When Al4P3N in P-43m is calculated with PET-OMAD-S (machine-learned potential), the shear modulus (Hill average) is 52.08 GPa, the Young's modulus (Hill average) is 133.4 GPa, the highest zone-centre vibration of the computed cell is 513.5 cm⁻¹, the energy of mixing from AlP and AlN in the F-43m structure is 156.4 meV/atom, the Poisson's ratio (Hill average) is 0.281 and the Vickers hardness (empirical estimate) is 7.863 GPa.

We ran PET-OMAD-S (machine-learned potential) on Ir3Rh in Pm-3m and found that its volume is 13.9 Å³/atom.

We ran GGA-PBEsol on Al5 Ti2 W1 in P4/mmm, No. 123 and found that its resistivity from phonons at 300 K (in the basal plane) is 27.95 μΩ cm, its resistivity from phonons at 300 K (along c) is 53.10 μΩ cm and its electrons' mean free path at 300 K is 5.731 nm.

We ran r²SCAN on Ag1 Cu1 Sn1 in F-43m, No. 216 (using the AgCuAl cell parameters) and found that its resistivity at 300 K is 3.9 μΩ cm.

We ran r²SCAN on Al1 B2 N2 P1 in P3m1, No. 156 (under biaxial strain of +0.75% in the (0001) plane) and found that its strain normal to the (0001) plane is -0.196 %.

We ran LDA on body-centered cubic elemental sodium and found that its density of states within about 0.2 eV of the Fermi level is 0.434 states/eV per atom, its mean Fermi velocity is 10.93 10⁵ m/s, its shear modulus (Hill average) is 3.10 GPa, its Young's modulus (Hill average) is 8.36 GPa, its elastic constant C11 is 10.24 GPa and its elastic constant C12 is 8.69 GPa. In experiments on it, the shear modulus is 2.53 GPa (bcc, 298 K), the Young's modulus is 6.8 GPa (bcc), the C11 is 7.59 GPa (bcc) and the C12 is 6.2 GPa (single crystal, 298 K, adiabatic).

We ran GGA-PBEsol on dipotassium tetrabromopalladate in P4/mmm, No. 123 (+2% [001] uniaxial strain) and found that its computed smallest direct gap is 1.216 eV. As measured, unstrained K2PdBr4 (P4/mmm) has an optical gap of 1.82 eV (single crystal, 8 K, optical absorption).

We ran GGA-PBE on Al1 Co2 Nb1 in P4/mmm, No. 123 and found that its formation energy is -0.35 eV/atom.

When CsCl-type RuSi in Pm-3m is calculated with GGA-PBEsol, the volume is 12.3 Å³/atom.

When c-boron monoarsenide ([111] axis strained by +3.6%, remaining dimensions unchanged) is calculated with GFN1-xTB (tight binding), the lowest optical phonon at the zone centre (negative if imaginary) is 646.2 cm⁻¹.

When Ag1 Cd1 Sb1 in F-43m, No. 216 is calculated with revTPSS, the density of states within about 0.2 eV of the Fermi level is 0.308 states/eV per atom and the mean Fermi velocity is 9.067 10⁵ m/s.

We ran GLLB-SC on MgZnSSe in Pmm2 (+2.4% biaxial strain in the (010) plane) and found that its hole mass (harmonic mean over directions) is 0.473 m_e.